Simulation summary

Calculations on Se$_2$TeZn$_3$ [Imm2] (+3% biaxial strain in the (001) plane, other dimensions held) with r2SCAN yield a calculated electronic band gap of 1.39 eV. Calculations on chalcopyrite-type GeP$_2$Zn with PBEsol yield an average volume per atom of 19.6 Å^3/atom. In experiments on GeP2Zn (I-42d), the volume is 20.05 Å³/atom (diffraction). Calculations on GaN [P4$_2$/mnm] with SCAN0 yield a calculated electronic band gap of 4.07 eV. In the lab, GaN (wurtzite, P63mc) shows a band gap of 3.4 eV (optical). With HSE06, we obtain for MgS$_2$Se$_3$Zn$_4$ [R3m] a calculated smallest direct gap of 2.625 eV. With r2SCAN, we obtain for Ni$_2$O$_7$PV [Cm] a net magnetic moment μ of 0.36 μB per atom. Calculations on HgSe$_4$SiTl$_2$ [I$\bar{4}$2m] (+1.5% biaxial strain in the (100) plane) with HSE06 yield a calculated smallest direct gap of 1.540 eV, an E$_{strain}$ of 2.112 meV per atom and an average in-plane stress (σ$_{xx}$ + σ$_{yy}$)/2 (tensile > 0) of 0.794 GPa. Calculations on MoRu$_2$Ti$_3$ [Cmmm] with PET-OMat-S (machine-learned potential) yield a compression modulus of 194 GPa. Calculations on bcc W with WC yield a DOS within ~0.2 eV of E$_F$ of 0.462 states/eV per atom and an average band velocity magnitude at E$_F$ of 8.140 10⁵ m/s. With BLYP, we obtain for CsRbCa2Bi2 [P4mm] an average electron effective mass of 0.16 mₑ. With r2SCAN, we obtain for AuCrO2 [Cmcm] a heat of formation of -1.59 eV/atom. With revM11, we obtain for BaHN [I4mm] a calculated smallest direct gap of 7.786 eV. With PET-OMAD-S (machine-learned potential), we obtain for AlPtSr [P$\bar{6}$2m] an average volume per atom of 21.1 Å^3/atom. Calculations on Cd$_2$Fe$_3$Si [R$\bar{3}$m] with r2SCAN yield a net magnetic moment μ of 1.26 μB per atom. Calculations on CdHgSe$_3$Zn [Cc] (+2% uniaxial strain along [010]) with PET-OMat-S (machine-learned potential) (remark: without LO-TO splitting) yield a highest optical phonon frequency at Γ of 190 cm-1. With r²SCAN+D4, we obtain for Ca$_2$CdSe$_4$Zn [Amm2] a hole conductivity effective mass (directional harmonic mean) of 1.581 mₑ. With HSE06, we obtain for AsGa$_3$PSb [C222] an average electron effective mass of 0.08 mₑ. With SevenNet-l3i5 (machine-learned potential), we obtain for MgNiP [P6$_3$/mmc] a lowest optical-branch frequency at the BZ center (negative for an imaginary mode) of 67.39 cm-1. Calculations on O$_7$Si$_2$Y$_2$ [P2$_1$/m] with MACE-MPA-0 (machine-learned potential) yield an average volume per atom of 13.3 Å^3/atom. In the lab, it shows a volume of 12.79 Å³/atom (diffraction). Calculations on AlGeV [P4/nmm] with r²SCAN+D3(BJ)-ATM yield a heat of formation of -0.28 eV/atom. Calculations on ErPPt [F$\bar{4}$3m] with PET-OMat-S (machine-learned potential) yield an arithmetic mean of the Voigt and Reuss shear moduli of 25.40 GPa, a Young's modulus (Voigt–Reuss–Hill average) of 70.95 GPa, a c$_{11}$ of 153.9 GPa, a c$_{12}$ of 94.88 GPa, a c$_{44}$ of 22.99 GPa and a Poisson's ratio (Voigt–Reuss–Hill average) of 0.397. With PBEsol, we obtain for CsLi$_2$S$_4$Sn$_2$Tl [Cm] (remark: without LO-TO splitting) a highest optical phonon frequency at Γ of 445 cm-1. Calculations on AsBa$_2$Ge$_2$PRh$_4$ [Amm2] with PBEsol yield a heat of formation of -0.87 eV/atom. With HSE06, we obtain for Mo$_4$Rh [R$\bar{3}$m] (remark: doubtful: it includes the strain energy of another functional's geometry) a heat of formation of 0.12 eV/atom. Calculations on γ′-Co$_3$Nb with N12 (remark: without LO-TO splitting) yield a highest optical phonon frequency at Γ of 255 cm-1. With r2SCAN, we obtain for LaPdCuZn [R3m] a heat of formation of -0.51 eV/atom. Calculations on In$_2$SSe$_2$ [Imm2] with r2SCAN yield a Debye temperature derived from elastic moduli of 178.6 K. Calculations on Ga$_2$HfN$_2$Ti$_3$ [P3m1] with HSE06 yield a calculated electronic band gap of 0.00 eV. With r2SCAN, we obtain for CGeTa$_2$ [P6$_3$/mmc] a mass density of 13.10 g/cm3, a mean distance to the closest neighbouring atom of 2.327 Å, a unit-cell edge length a of 3.253 Å, a lattice constant c of 12.35 Å and an average of the 3 shortest interatomic distances from the Ta site of 2.203 Å. Calculations on zinc-blende InSb [F-43m] (+1.2% uniaxial strain along [001]) with WC yield a calculated electronic band gap of 0.00 eV. As measured, unstrained InSb (F-43m) has a band gap of 0.17 eV (298 K, direct). Calculations on InTe$_2$Y [R$\bar{3}$m] with r2SCAN yield a heat of formation of -1.17 eV/atom. With PBEsol, we obtain for AuIrPdTi [I$\bar{4}$m2] an average volume per atom of 15.0 Å^3/atom. Calculations on Cd$_5$SeTe$_4$ [R3m] (-3% biaxial strain in the (0001) plane) with r2SCAN yield a lowest optical-branch frequency at the BZ center (negative for an imaginary mode) of 19.92 cm-1.